Computed values

Within PET-OMAD-S+D3(BJ) (machine-learned potential), I2Sr2Te (P-3m1, no. 164) is found to have a lowest Γ-point phonon frequency excluding acoustic modes (imaginary reported as negative) of 48.96 cm-1. Within DFT (r2SCAN), Na2S3ScSeY (Pm, no. 6) is found to have a lowest Γ-point phonon frequency excluding acoustic modes (imaginary reported as negative) of 93.37 cm-1, an average high-frequency dielectric constant of 5.294 and a direction-averaged n(0) of 2.301. Within DFT (PBEsol), rocksalt cadmium monosulfide (-0.5% equibiaxial strain in (110)) is found to have a lowest Γ-point phonon frequency excluding acoustic modes (imaginary reported as negative) of 142.0 cm-1. Within DFT (PBEsol), AgK2Sb (Cmcm, no. 63) (under uniaxial strain of -1.5% in the [100] direction) is found to have a lowest Γ-point phonon frequency excluding acoustic modes (imaginary reported as negative) of 58.05 cm-1. Ru2VZr (Fm-3m, no. 225) was studied in DFT (PBEsol), where its lowest Γ-point phonon frequency excluding acoustic modes (imaginary reported as negative) equals 128.1 cm-1, its electron-phonon coupling constant λ equals 0.963 and its electronic mean free path at T = 300 K equals 1.698 nm. Within DFT (PBEsol), K2CO3 (P63/mcm) is found to have a lowest Γ-point phonon frequency excluding acoustic modes (imaginary reported as negative) of 59.99 cm-1. Within r2SCAN+D3(BJ), In2Se5S (P1) (+1% uniaxial strain along [001]) is found to have a lowest Γ-point phonon frequency excluding acoustic modes (imaginary reported as negative) of 36.80 cm-1. LiMg2Ni (P4/mmm, no. 123) was studied in PET-OMat-S (machine-learned potential), where its lowest Γ-point phonon frequency excluding acoustic modes (imaginary reported as negative) equals 100.6 cm-1. löllingite-type ruthenium diarsenide was studied in DFT (r2SCAN), where its lowest Γ-point phonon frequency excluding acoustic modes (imaginary reported as negative) equals 134.1 cm-1, its average κL at 300 K equals 34.37 W/m-K and its average lattice thermal conductivity of the isotopically pure crystal at 300 K equals 37.52 W/m-K. In experiments on RuAs2 (Pnnm), the thermal conductivity is 16 W/(m K) (polycrystal, 295 K, laser flash). Within rVV10, BrCaSeTl (R3m, no. 160) is found to have a lowest Γ-point phonon frequency excluding acoustic modes (imaginary reported as negative) of 52.37 cm-1. Within SevenNet-l3i5 (machine-learned potential), N2OTi2 (C2/m, no. 12) (constrained to the Hf2N2O lattice) is found to have a lowest Γ-point phonon frequency excluding acoustic modes (imaginary reported as negative) of -156.7 cm-1. Within DFT (PBEsol), Al2As2InN (Imm2, no. 44) is found to have a lowest Γ-point phonon frequency excluding acoustic modes (imaginary reported as negative) of 92.72 cm-1.